{"compound": "Y₆TaNbO₁₄", "space_group": "C2/m", "system": "biaxially strained by -1.5% in the (010) plane", "method": "PBE", "mean atomic volume [Å³/atom]": 13.2}
{"compound": "Ga₃PSb₂", "space_group": "P3m1", "method": "r2SCAN", "density of states N(E) averaged over approximately EF ± 0.2 eV [states/eV per atom]": 0.027}
{"compound": "Zr2Al", "space_group": "I4/mcm", "method": "PBEsol", "mean atomic volume [Å³/atom]": 20.4}
{"compound": "PbCd4Se5", "space_group": "Imm2", "system": "+1.5% biaxial strain in the (010) plane", "method": "HSE06@PBE", "computed lowest direct bandgap [eV]": 1.869}
{"compound": "gallium(III) arsenide (GaAs)", "method": "PBEsol+D3", "G_Hill [GPa]": 42.76, "Young's modulus E in the Hill approximation [GPa]": 106.8, "elastic tensor component C11 [GPa]": 109.2, "elastic tensor component C12 [GPa]": 51.79, "elastic tensor component C44 [GPa]": 55.85, "experimental value": "shear modulus = 46.6 GPa, Young's modulus = 116 GPa, C11 = 118.8 GPa (zinc blende), C12 = 54 GPa (cubic, single crystal, 298 K, adiabatic), C44 = 59.52 GPa (zincblende, single crystal, 298 K, adiabatic)"}
{"compound": "PdMnSbBi", "space_group": "P3m1", "method": "PBEsol", "density of states N(E) averaged over approximately EF ± 0.4 eV [states/eV per atom]": 0.628, "maximum local spin moment [μ_B]": 3.363}
{"compound": "TiCr₃O₆", "space_group": "R3", "method": "r2SCAN", "magnetization M [μB/atom]": 0.20}
{"compound": "KNa₂PS₄", "space_group": "I4̄2m", "method": "PBE", "direction-averaged hole mass mh (harmonic mean) [m_e]": 1.748, "G_Hill [GPa]": 9.44, "Young's modulus E in the Hill approximation [GPa]": 24.87, "elastic tensor component C11 [GPa]": 48.32, "elastic tensor component C12 [GPa]": 13.51}
{"compound": "ordered WS₁.₅Se₀.₅", "system": "2D sheet, uniaxial Δa/a0 = +4%, with a the shortest lattice vector", "method": "PBE", "remark": "doubtful", "IP [eV]": 5.31}
{"compound": "wurtzite indium(III) antimonide", "space_group": "P6₃mc", "system": "+1.2% uniaxial strain parallel to [112̄0]", "method": "PBE", "c [Å]": 7.686, "density [g/cm3]": 5.348, "⟨dNN⟩ [Å]": 2.872, "shortest In nearest-neighbour distance [Å]": 2.872, "longest In bond length in the first coordination shell [Å]": 2.882, "average strain perpendicular to the loading direction [%]": -0.324, "experimental value": "InSb (P63mc): a = 4.571, c = 7.522 Å (nanostructure, X-ray diffraction); unstrained InSb (F-43m): density = 5.775 g/cm³ (298 K)"}
{"compound": "CsAgO", "space_group": "Cmcm", "method": "MACE-MPA-0+D3(BJ) (machine-learned potential)", "bulk elastic modulus [GPa]": 24}
{"compound": "titanium mononitride (TiN)", "method": "RPBE", "mean atomic volume [Å³/atom]": 9.8, "experimental value": "volume = 9.49 Å³/atom (diffraction)"}
{"compound": "Mg₃CdZn₄Se₈", "space_group": "Pm", "method": "MACE-MPA-0 (machine-learned potential)", "formation enthalpy [eV per atom]": -0.90}
{"compound": "Ca2ScNbO6", "space_group": "P4/mmm", "method": "PW91", "remark": "doubtful", "direction-averaged hole mass mh (harmonic mean) [m_e]": 1.408}
{"compound": "NbWSi₄", "space_group": "Amm2", "method": "PET-OMat-S (machine-learned potential)", "bulk elastic modulus [GPa]": 172}
{"compound": "Ga₂AsBr", "space_group": "R3m", "method": "PBE0@PBE", "computed bandgap energy [eV]": 2.39}
{"compound": "TaPtS₄", "space_group": "P2/m", "method": "optB88-vdW", "remark": "doubtful: it includes the strain energy of another functional's geometry", "formation enthalpy [eV per atom]": -0.80}
{"compound": "cubic perovskite lead metastannate", "method": "AM05", "mean atomic volume [Å³/atom]": 13.5, "experimental value": "PbSnO3 (Fd-3m): volume = 15.39 Å³/atom (diffraction)"}
{"compound": "SnZrSe₂Te₂", "system": "2D sheet", "method": "PBE", "a-axis lattice constant [Å]": 3.856, "lattice parameter b [Å]": 7.002, "⟨dNN⟩ [Å]": 2.790, "geometric thickness (center to center of the outermost atoms) [Å]": 3.751, "shortest Te nearest-neighbour distance [Å]": 2.916, "longest Te bond length in the first coordination shell [Å]": 3.027}
{"compound": "NbWS4", "space_group": "P-3m1", "system": "-2.25% biaxial strain in the (0001) plane, other dimensions held", "method": "PBE+D3(BJ)", "⟨dNN⟩ [Å]": 2.419, "shortest Nb nearest-neighbour distance [Å]": 2.433, "longest Nb bond length in the first coordination shell [Å]": 2.435}
{"compound": "BiMnSe3", "space_group": "C2/m", "method": "rev-vdW-DF2", "maximum local spin moment [μ_B]": 2.786}
{"compound": "rock-salt sodium iodide", "method": "PBEsol", "remark": "without LO-TO splitting", "highest-frequency Γ mode without LO–TO splitting [cm⁻¹]": 121, "experimental value": "NaI (Fm-3m): highest zone-centre phonon = 115 cm⁻¹ (film, far-infrared transmission)"}
{"compound": "calcite-type magnesium carbonate", "method": "PBEsol", "formation enthalpy [eV per atom]": -2.12, "experimental value": "formation enthalpy = -1112.9 kJ/mol (298 K)"}
{"compound": "Sn2BiNbO6", "system": "sheet, +1.6% biaxial strain in its plane", "method": "PBEsol", "E(ε) − E(0) [meV per atom]": 4.740, "mean normal membrane stress (tension positive) [N/m]": 1.864}